Calculated properties

Compound; Space group; Case; experiment; Method; Remark; EA [eV]
trigonal Ga₂TeSe; P3m1, #156; isolated sheet, 4L; -; LDA; doubtful; 5.07
wurtzite AlAs; P63mc; (10-10) surface, 10.4 Å film; AlAs (F-43m): electron affinity 3.5 eV (300 K); rSCAN; -; 3.74
rock-salt SnSe; Fm-3m; (001) surface, 9.0 Å film; SnSe (orthorhombic (GeS-type, Pnma)): electron affinity 4.03 eV ((100) face, photoemission plus optical absorption); PBEsol; -; 3.88
orthorhombic ZnCd₂S₂Se (010) surface; Imm2, #44; 6.1 Å slab; -; PBEsol; -; 3.91
SnSi4C3Ge2; R3m; (11-20) surface, 3.5 Å film; -; PBEsol; -; 4.11
ZrHf₂SeS₅; -; isolated sheet; -; HSE06@PBE; -; 4.75
orthorhombic Al₂GaP₂As (010) surface; Imm2, #44; 9.8 Å slab; -; PBEsol; -; 4.67
orthorhombic SnGeO₄ (100) surface; Pmn2₁, #31; 9.3 Å slab; -; PBE; -; 6.32
rhombohedral AsP (11-20) surface; R3m, #160; 5.4 Å slab; -; PBE+D3(BJ); -; 4.57
monoclinic Mg₂Ge₃O₈ (100) surface; C2/m, #12; 4.9 Å slab; -; PBE+D3(BJ); -; 2.10
tetragonal InScN₂ (110) surface; P4/mmm, #123; 4.5 Å slab; -; PBEsol; -; 3.79
rhombohedral BiSbSe₂Te; R-3m, #166; isolated sheet, layer count 1; -; LDA; -; 5.01